Computed values

1. Ag₃Ca₂F₁₃ (P1̄, #2), no spin: DFT-r2SCAN atomic volume 15.1 Å³ per atom
2. CsLaAl4Si4 (P-3m1): DFT-r2SCAN atomic volume 24.3 Å³ per atom
3. Y₂Rh₃Sn₅ (Cmc2₁, #36): DFT-r2SCAN formation enthalpy -0.76 eV atom⁻¹
4. CsTaTe₃ (P6₃/mmc, #194): DFT-PBE net spin moment 0.00 μB per atom
5. LiNiF₄ (Cmm2, #35): r2SCAN+U maximum local magnetic moment 1.69 μ_B, spontaneous magnetization 0.00 T, energetic preference for ferromagnetism over the lowest-lying alternative ordering -22 meV per magnetic atom
6. Rb2AgNbSe4 (Fddd): DFT-PBE density ρ 4.16 g cm⁻³, energy above the convex hull of competing phases -132 meV/atom, energy of cohesion 3.64 eV atom⁻¹
7. Co4Fe5Ge3O16 (Cm): DFT-r2SCAN net spin moment 0.00 μB per atom
8. NiCu₂Zn (P4/mmm, #123): DFT-r2SCAN formation enthalpy -0.12 eV atom⁻¹
9. CsLiWBr₆ (Pmmm, #47): r2SCAN+rVV10 net spin moment 0.00 μB per atom
10. beta-hafnium chloronitride: DFT-r2SCAN electronic contribution to the dielectric constant from r2SCAN 4.85
11. LiGaSi₂O₆ (Aea2, #41): DFT-r2SCAN formation enthalpy -2.70 eV atom⁻¹
12. Li₂CuBN₂ (P4₂/mnm, #136): DFT-r2SCAN net spin moment 0.00 μB per atom
13. Fe₃CoN (Pm3̄m, #221): DFT-r2SCAN net spin moment 1.98 μB per atom
14. Dy2Pd2Pb (P4/mbm): DFT-r2SCAN atomic volume 22.2 Å³ per atom [lab value: volume 21.96 Å³/atom (diffraction)]
15. NaMn₄O₈ (C2/m, #12): DFT-r2SCAN formation enthalpy -2.03 eV atom⁻¹
16. inverse perovskite Sm₃InN: DFT-r2SCAN density ρ 7.98 g cm⁻³, energy above the convex hull of competing phases -115 meV/atom, electronic DOS g(E_F) 0.36 per eV per atom
17. NaLiCr₂S₄ (Imma, #74): DFT-r2SCAN maximum local magnetic moment 2.87 μ_B, spontaneous magnetization 0.52 T
18. Gd₂NF₃ (Pmc2₁, #26): DFT-r2SCAN density ρ 7.85 g cm⁻³, energy above the convex hull of competing phases 94 meV/atom, energy of cohesion 6.03 eV atom⁻¹
19. Gd₂Os₂O₁₁ (I4/mmm, #139): DFT-r2SCAN density ρ 6.52 g cm⁻³, energy above the convex hull of competing phases 200 meV/atom, energy of cohesion 5.43 eV atom⁻¹
20. CeYb3ThO5 (R3m): r2SCAN+U formation enthalpy -3.10 eV atom⁻¹
21. YCd₂ (P3̄m1, #164): DFT-r2SCAN net spin moment 0.00 μB per atom
22. Np₃Os₄Pt₅ (R3m, #160): DFT-PBE net spin moment 0.78 μB per atom
23. strontium diiodide (SrI₂) (Pnma, #62): DFT-r2SCAN formation enthalpy -1.96 eV atom⁻¹ [lab value: SrI2 (Pbca): formation enthalpy -570 kJ/mol (298 K)]
24. Ni₂CoO₄ spinel (Fd3̄m, #227): r2SCAN linear response energy width of the spin-wave dispersion from a linear-response (LR) calculation 313 meV, Weiss temperature from linear-response exchange parameters 1304 K, linear-response spin-wave stiffness constant 1199 meV Å², MFA Curie temperature from linear-response J_ij 1304 K
25. UO₂(OH)₂·H₂O (Ama2, #40): r2SCAN+rVV10 atomic volume 12.9 Å³ per atom
26. NaSi₂O₄(OH)·H₂O (Fdd2, #43): DFT-r2SCAN formation enthalpy -2.18 eV atom⁻¹
27. CaCu₂O₂ (I4̄2d, #122): DFT-r2SCAN net spin moment 0.00 μB per atom
28. Ca₂CrWO₆ (P2₁/c, #14): r2SCAN+U+rVV10 maximum local magnetic moment 2.35 μ_B, spontaneous magnetization 0.00 T, energetic preference for ferromagnetism over the lowest-lying alternative ordering -34 meV per magnetic atom
29. SrAcS₂F (P4/nmm, #129): r2SCAN+rVV10 density ρ 5.65 g cm⁻³, energy above the convex hull of competing phases 43 meV/atom, energy of cohesion 5.65 eV atom⁻¹
30. LiMoF₄ (Cmmm, #65): r2SCAN+U theoretical smallest direct gap 4.18 eV
31. BiCoTe (P213): DFT-r2SCAN density ρ 10.11 g cm⁻³, energy above the convex hull of competing phases 151 meV/atom, energy of cohesion 3.09 eV atom⁻¹
32. GaRh₃Se₅ (Pmn2₁, #31): r2SCAN+rVV10 shear modulus 64 GPa, modulus of elasticity in tension 163 GPa